DFT results

formula  symmetry  system  functional  remark  calculated bandgap [eV]  measured
MgCdZnTe₃  #44  -  HSE06  -  2.3  -
TiSiC₂  #156  (11-20) face, d_slab = 4.8 Å  r2SCAN  doubtful: the gap is so narrow that the bands may be crossed or inverted  0.1  -
orthorhombic SnSe  #62  -  GLLB-SC  -  1.1  band gap 0.88 eV (polycrystal, 95% dense, UV-Vis-NIR reflectance)
GeSi3  Cm  -  r2SCAN  -  0.7  -
Ag3AuAs4O12  C2  -  HSE06@PBE  -  2.7  -
MgZnSi₂N₄  #7  -  B3LYP  -  5.5  -
wurtzite SiC  -  (11-20) face, 4.6 Å film with H-terminated surfaces  HSE06@PBE  -  4.7  bulk SiC (2H, P63mc): band gap 3.3 eV (298 K, indirect, approximate)
KFeCl3  Pnma  (001) surface, 7.1 Å film  LDA  doubtful: the gap is so narrow that the bands may be crossed or inverted  0.1  -
NbVO₅  #8  -  PBE  -  1.7  -
L11 PtCu  #166  (10-10) face, d_slab = 6.3 Å  PBE  -  0.0  -
NiZnSn₂  #164  (10-10) face, d_slab = 10.8 Å  LDA  -  0.0  -
Li₉PN₂  #166  -  r²SCAN+D3(BJ)  -  1.3  -
cubic BAs  #216  (110) face, d_slab = 5.1 Å  LAK  -  0.0  BAs (cubic, F-43m): band gap 2.1 eV (single crystal, (110) face, approximate, interior of cleaved surface, p-type, possible tip-induced band bending, scanning tunnelling spectroscopy)
AgO  #14  (001) face, d_slab = 5.4 Å  r2SCAN  -  0.0  bulk AgO (P21/c): band gap 1.1 eV (upper end of a quoted experimental range)
PtSeTe  #164  -  PBE  -  0.0  -
Hf₃ZrTe₄SSe₃  #8  -  PBE+D3(BJ)  -  0.0  -
CeNi₂B₂C  #139  (100) face, d_slab = 5.4 Å  PBEsol  -  0.0  bulk CeNi2B2C (LuNi2B2C type, I4/mmm): band gap 0 eV (a metal, no gap)
tetragonal IrV  -  (110) face, d_slab = 11.5 Å  PBEsol  -  0.0  -
Hf2Ti6C5  R-3m  -  r2SCAN  -  0.0  -
MgCdZn2Te4  Cm  (010) surface, 6.6 Å film  PBEsol  -  1.7  -
BiSbBr₆  #146  -  PBE0@PBE  -  3.8  -
InAl6  -  (100) film, about 14 Å thick ({221} on the underlying cubic axes), with Sn for the outermost Al  LDA  -  0.0  -
Bi₂Te₃  #166  2D sheet, 1 layer thick  LDA  -  0.9  Bi2Te3 (R-3m): band gap 0.1 eV (film, 2 layers, Scanning tunnelling spectroscopy)
β-HgS  #216  (110) face, d_slab = 12.5 Å  PBEsol  -  0.4  HgS (F-43m): optical gap 0.54 eV (film, absorption edge from transmission and reflection)